First-principles data

At the PBEsol level, In$_2$AlSb$_3$ [I$\bar{4}$m2] shows a shear modulus (Hill average) of 23.58 GPa, a Young's modulus (Hill average) of 60.54 GPa, an elastic constant C11 of 82.77 GPa, an elastic constant C12 of 21.73 GPa and an elastic constant C13 of 35.85 GPa.
At the GFN1-xTB (tight binding) level, 4H-copper shows a shear modulus (Hill average) of 18.51 GPa, a Young's modulus (Hill average) of 51.19 GPa, an elastic constant C11 of 105.6 GPa, an elastic constant C12 of 63.79 GPa, an elastic constant C13 of 52.23 GPa and an elastic constant C33 of 107.0 GPa. Experiment gives Cu (Fm-3m) a shear modulus of 45.5 GPa (polycrystal, 291 K, worked, oscillation method). Experiment gives Cu (fcc, Fm-3m) a Young's modulus of 130 GPa (298 K).
According to PET-MAD-S 1.6 (machine-learned potential), InGa4AlAs6 [P3m1] has a shear modulus (Hill average) of 36.67 GPa, a Young's modulus (Hill average) of 92.05 GPa, an elastic constant C11 of 115.2 GPa, an elastic constant C12 of 41.79 GPa, an elastic constant C13 of 27.82 GPa and an elastic constant C33 of 138.8 GPa.
According to SevenNet-0 (machine-learned potential), rutile-type silicon(IV) oxide has a shear modulus (Hill average) of 207.6 GPa, a Young's modulus (Hill average) of 509.2 GPa, an elastic constant C11 of 443.5 GPa, an elastic constant C12 of 219.2 GPa, an elastic constant C13 of 201.6 GPa and an elastic constant C33 of 707.4 GPa. Experiment gives it a shear modulus of 217 GPa (stishovite), a Young's modulus of 536.2 GPa (single crystal, Hill average of measured single-crystal constants), a C11 of 453 GPa (stishovite (rutile structure), 298 K), a C12 of 211 GPa (stishovite (rutile structure), 298 K), a C13 of 203 GPa (stishovite (rutile structure), 298 K) and a C33 of 776 GPa (stishovite (rutile structure), 298 K).
According to MACE-MPA-0 (machine-learned potential), TiN (titanium(III) nitride) [Fm$\bar{3}$m] (in the ZrN lattice) has a shear modulus (Hill average) of 62.14 GPa, a Young's modulus (Hill average) of 152.4 GPa, an elastic constant C11 of 125.5 GPa, an elastic constant C12 of 76.30 GPa, an elastic constant C44 of 113.4 GPa and a Poisson's ratio (Hill average) of 0.226. Measurements on unstrained TiN (NaCl type, Fm-3m) find a Young's modulus of 390 GPa. Measurements on unstrained TiN (cubic, Fm-3m) find a shear modulus of 192 GPa and a Poisson's ratio of 0.19.
At the PET-MAD-S 1.6 (machine-learned potential) level, PtZnSe$_2$ [C2/m] shows a shear modulus (Hill average) of 19.51 GPa, a Young's modulus (Hill average) of 52.25 GPa, a Poisson's ratio (Hill average) of 0.339, a longitudinal speed of sound in a polycrystal of 3.079 km/s, a transverse speed of sound in a polycrystal of 1.521 km/s and an elastic Debye temperature of 185.5 K.
According to PET-OMat-S+D3(BJ) (machine-learned potential), MgCd$_3$Zn$_2$S$_6$ [P3m1] has a shear modulus (Hill average) of 20.20 GPa, a Young's modulus (Hill average) of 54.72 GPa, an elastic constant C11 of 88.95 GPa, an elastic constant C12 of 50.37 GPa, an elastic constant C13 of 43.74 GPa and an elastic constant C33 of 111.2 GPa.
According to PET-OMAD-S (machine-learned potential), SnGeS2 [P4/mmm] has a shear modulus (Hill average) of 28.10 GPa, a Young's modulus (Hill average) of 74.13 GPa, an elastic constant C11 of 104.3 GPa, an elastic constant C12 of 78.94 GPa, an elastic constant C13 of 21.41 GPa and an elastic constant C33 of 161.6 GPa.
At the r2SCAN level, Ca3AsBr3 [Pm-3m] shows a shear modulus (Hill average) of 25.42 GPa, a Young's modulus (Hill average) of 62.40 GPa, an elastic constant C11 of 89.51 GPa, an elastic constant C12 of 12.45 GPa and an elastic constant C44 of 19.13 GPa.
At the SevenNet-0 (machine-learned potential) level, In$_2$GaAs$_3$ [P3m1] shows a shear modulus (Hill average) of 19.91 GPa, a Young's modulus (Hill average) of 52.24 GPa, an elastic constant C11 of 76.27 GPa, an elastic constant C12 of 34.10 GPa, an elastic constant C13 of 30.17 GPa and an elastic constant C33 of 75.77 GPa.
According to SevenNet-0+D3(BJ) (machine-learned potential), Y2InGaO6 [P-6m2] has a shear modulus (Hill average) of 56.34 GPa, a Young's modulus (Hill average) of 150.8 GPa, an elastic constant C11 of 224.6 GPa, an elastic constant C12 of 127.5 GPa, an elastic constant C13 of 123.4 GPa and an elastic constant C33 of 207.4 GPa.
According to PBEsol, TaAs (tantalum monoarsenide) [I4$_1$md] has a shear modulus (Hill average) of 95.88 GPa, a Young's modulus (Hill average) of 246.5 GPa, an elastic constant C11 of 305.0 GPa, an elastic constant C12 of 170.4 GPa, an elastic constant C13 of 133.7 GPa and an elastic constant C33 of 253.9 GPa.
According to SevenNet-l3i5 (machine-learned potential), TaCo$_2$Al [P4/mmm] (remark: doubtful: it relaxed to a cell whose proportions differ from the given one's by over 8%) has a shear modulus (Hill average) of 54.28 GPa, a Young's modulus (Hill average) of 150.9 GPa, an elastic constant C11 of 308.5 GPa, an elastic constant C12 of 162.6 GPa, an elastic constant C13 of 215.8 GPa and an elastic constant C33 of 254.6 GPa.
At the PET-OMat-S (machine-learned potential) level, BaPd$_2$ [Fd$\bar{3}$m] (in the CaPd$_2$ lattice) shows a shear modulus (Hill average) of 48.57 GPa, a Young's modulus (Hill average) of 131.2 GPa, an elastic constant C11 of 196.5 GPa, an elastic constant C12 of 121.3 GPa, an elastic constant C44 of 57.67 GPa and a Poisson's ratio (Hill average) of 0.351.
According to EAM (force field), Pt [Fm-3m] has a shear modulus (Hill average) of 62.12 GPa, a Young's modulus (Hill average) of 173.6 GPa, an elastic constant C11 of 341.8 GPa, an elastic constant C12 of 250.0 GPa, an elastic constant C44 of 76.08 GPa and a Poisson's ratio (Hill average) of 0.397. Measurements on Pt (Fm-3m) find a shear modulus of 60.8 GPa (293 K), a Young's modulus of 167 GPa (293 K), a C11 of 347 GPa (cubic, single crystal, 298 K), a C12 of 250.7 GPa (cubic, single crystal), a C44 of 76.5 GPa (fcc) and a Poisson's ratio of 0.38 (293 K).
According to PET-OMAD-S (machine-learned potential), W$_2$MoS$_9$ [Cmmm] has a shear modulus (Hill average) of 34.82 GPa and a Young's modulus (Hill average) of 90.21 GPa.